## CaPbHf₂O₆ [P4/mmm, #123]
DFT (r2SCAN) results
Hill-averaged shear modulus GH: 91.22 GPa
modulus of elasticity (Hill average): 233.5 GPa
single-crystal elastic constant C11: 363.1 GPa
single-crystal elastic constant C12: 84.07 GPa
single-crystal elastic constant C13: 84.03 GPa

## PtZrTiS₆, two-dimensional structure, +0.75% biaxial strain in its plane
GFN1-xTB (tight binding) results
calculated band-gap energy: 0.69 eV

## hexagonal BaTiO₃ [P6₃/mmc, #194], +2% uniaxial strain along [1-100]
rigid-ion Morse (force field) results
cell volume per atom: 13.4 Å^3/atom
expt.: unstrained BaTiO3 (P63/mmc): volume = 13.21 Å³/atom (296 K, diffraction)

## SnS, two-dimensional structure, +1.5% biaxial strain in its plane
DFT (LDA) results
directional harmonic mean hole mass ⟨1/mh*⟩⁻¹: 0.181 m₀

## PtS2 [P-3m1], +0.8% uniaxial strain along [1-100]
PBE+D3(BJ) results
min. optical phonon freq. at Γ (imag. as negative): 291.0 1/cm

## La₃AlO₆ [Pm, #6]
SevenNet-l3i5 (machine-learned potential) results
remark: without LO-TO splitting
top zone-centre optical mode: 552 1/cm

## RuNi₂Cd [Fm3̄m, #225]
PET-OMat-S (machine-learned potential) results
formation energy: 0.31 eV/atom

## In₂O₃ [R3m, #160]
HSE06@PBE results
calculated band-gap energy: 1.78 eV
expt.: In2O3 (bixbyite, Ia-3): optical gap = 3.71 eV

## InAl₂N₃ [P3m1, #156]
DFT-PBE results
min. optical phonon freq. at Γ (imag. as negative): 107.5 1/cm

## InGaAs₂ [Pmmn, #59]
DFT-PBE results
DOS near EF (about ±0.2 eV): 0.551 states/eV per atom

## TaSnS2Se2 [C2/m]
DFT (LDA) results
cell volume per atom: 22.4 Å^3/atom

## RuSi₂ [I4/mmm, #139]
DFT-PBE results
DOS near EF (about ±0.2 eV): 0.638 states/eV per atom
mean Fermi speed: 4.773 10⁵ m/s
total energy relative to the CaF₂-type structure: 7.08 meV per atom

## MgCd₃Te₄ [Cm, #8]
DFT-PBEsol results
min. Cd–1NN distance: 2.799 Å
longest Cd bond length in the first coordination shell: 2.806 Å

## Ni₂PAs [C2/m, #12], +0.8% biaxial strain in the (100) plane
DFT-PBEsol results
a-axis length: 11.43 Å
lattice constant b: 3.518 Å
c: 6.106 Å
D_calc: 7.075 g/cm^3
⟨dNN⟩: 2.295 Å
min. Ni–1NN distance: 2.245 Å

## Ga₂Al₂Sb₃P [P3m1, #156], +3% biaxial strain in the (0001) plane, other dimensions held
hybrid DFT (HSE06) results
remark: doubtful: it includes the strain energy of another functional's geometry
E_strain: 18.35 meV per atom

## A-site-ordered spinel CuInCr₄S₈
DFT-PBE results
largest local magnetic moment (spin contribution): 2.706 μ_B
expt.: ordered moment = 2.54 μB (A-site ordered spinel (breathing pyrochlore), for Cr, 2 K, powder neutron diffraction)

## BaSrTi₂O₆ [P4/mmm, #123], -0.5% uniaxial strain along [001]
DFT-PBEsol results
average Poisson strain: 0.130 %

## tetragonal AgI [P4/nmm, #129]
hybrid DFT (HSE06) results
calculated direct gap Eg,dir: 1.956 eV
expt.: AgI (P63mc): band gap = 2.8 eV

## Sc₂InAlN₄ [Cm, #8]
DFT-PBE results
bulk modulus B: 193 GPa

## W₃MoO₁₂ [Pmm2, #25], +1.6% biaxial strain in the (001) plane, other dimensions held
hybrid DFT (HSE06) results
calculated band-gap energy: 1.39 eV

## SbI₃ [P3̄1m, #162]
PET-OMAD-S+D3(BJ) (machine-learned potential) results
Hill-averaged shear modulus GH: 8.66 GPa
modulus of elasticity (Hill average): 22.41 GPa
single-crystal elastic constant C11: 32.85 GPa
single-crystal elastic constant C12: 11.20 GPa
single-crystal elastic constant C13: 11.84 GPa
single-crystal elastic constant C33: 27.71 GPa

## VTaHfC3 [P3m1]
DFT-PBEsol results
formation energy: -0.72 eV/atom

## K4Li2AsP [Amm2], +3% biaxial strain in the (001) plane
DFT-PBE results
mean in-plane normal stress in the tension-positive convention: 0.863 GPa

## SnSiC2 [P63mc]
DFT (r2SCAN) results
min. optical phonon freq. at Γ (imag. as negative): 86.92 1/cm